Simulation summary

AgCuCdPbSe4 (I-4) / r2SCAN+SOC (remark: doubtful: it includes the strain energy of another functional's geometry) / formation energy from the elements -0.35 eV/atom
PtB (platinum monoboride) (P4/nmm) / DFT-PBEsol (remark: doubtful) / electrical resistivity at 300 K 15.0 μΩ cm
Fe9Zn2Cd (Cmmm) / TM (remark: doubtful) / D(E) averaged from about 0.4 eV below to about 0.4 eV above EF 0.818 states/eV per atom / spin polarization around the Fermi energy 6.95 % / maximum local spin moment 2.014 μ_B
NaLi2Se8S (Imm2) / hybrid DFT (HSE06) / V/N 24.1 Å³ per atom
ordered Na0.25Li1.75O (Imm2) / hybrid DFT (HSE06) (remark: doubtful: the cell and its end members may not have kept one structure) / enthalpy of mixing ΔH_mix from the P42/mnm end members Li2O and Na2O 31.02 meV atom⁻¹
Ba2SbZnN (P4/mmm) / DFT-PBEsol / calculated density 5.771 g/cm^3 / nearest-neighbor distance averaged over all atoms 2.712 Å / unit-cell edge length a 5.539 Å / c 4.463 Å / average nearest-neighbor distance at the 2-coordinate Sb site 2.231 Å
GeSb2Te4 (R3m), +2% uniaxial strain along [11-20] / rVV10 / V/N 33.5 Å³ per atom
LiCa2NTe (P4/mmm) / DFT-PBEsol / isotropic shear modulus μ (Hill approximation) 46.43 GPa / Hill-averaged Young's modulus 110.2 GPa / elastic tensor component C11 130.7 GPa / elastic tensor component C12 25.25 GPa / elastic tensor component C13 31.82 GPa
MgInAlSe4 (I-4) / r2SCAN+D3(BJ)-ATM (remark: doubtful: it includes the strain energy of another functional's geometry) / formation energy from the elements -1.04 eV/atom
KLi4NBr2 (R-3m) / DFT (r2SCAN) / V/N 18.2 Å³ per atom
MoPt4 (I4/m), -1% biaxial strain in the (001) plane / MEAM (force field) / E(ε) − E(0) 2.751 meV atom⁻¹ / average of the two in-plane principal stresses (tension taken as positive) -3.043 GPa
CsHI2 (I4/mcm) / MACE-MPA-0 (machine-learned potential) / compression modulus 9 GPa
InAl2As3 (I-4m2) / DD-r2SCANH / computed min. direct gap 2.001 eV
ordered NbAs0.25P0.75 (Cm) / HSE03 / computed E_gap 0.00 eV
Mo2RuNi (Cmmm) / hybrid DFT (HSE06) / D(E) averaged from about 0.2 eV below to about 0.2 eV above EF 0.484 states/eV per atom / average band velocity magnitude at EF 6.117 10⁵ m/s / ΔE (vs. P4/mmm phase) 63.79 meV atom⁻¹
Tl3VSe3S (R3m) / vdW-DF2 (remark: doubtful) / average electron effective mass 1.76 m₀
NbPt2Zn3 (P4/mmm) / DFT (r2SCAN) / formation energy from the elements -0.43 eV/atom
CdZn2STe2 (I-4m2), +3% [001] uniaxial strain / Stillinger-Weber (force field) (remark: without LO-TO splitting) / top zone-centre optical mode 407 cm-1
Nb2Ta3 (C2/m), on the lattice of Nb2Mo3 / DFT (r2SCAN) / wavenumber of the lowest-lying optical phonon at the Brillouin zone centre (negative if imaginary) 83.85 cm-1
MgCu (P4/mmm), on the lattice of MgNi / hybrid DFT (HSE06) / D(E) averaged from about 0.2 eV below to about 0.2 eV above EF 0.233 states/eV per atom / average band velocity magnitude at EF 13.82 10⁵ m/s
Au2CdSiTe4 (I-4), in the Au2ZnSiTe4 lattice / DFT (r2SCAN) / nearest-neighbor distance averaged over all atoms 2.596 Å / average nearest-neighbor distance at the 4-coordinate Cd site 2.769 Å
ordered Na0.5Li0.5TaS2 (P-3m1) / DFT-PBEsol / Debye temperature ΘD from the average sound velocity 391.9 K
ZnN6 (C2) / DD-RSH-CAM / computed E_gap 7.05 eV
gurimite (barium orthovanadate), -1.5% [1-100] uniaxial strain / DFT-PBEsol / computed E_gap 3.75 eV [experimental value: unstrained Ba3V2O8 (R-3m): band gap = 3.57 eV (powder, UV-vis diffuse reflectance)]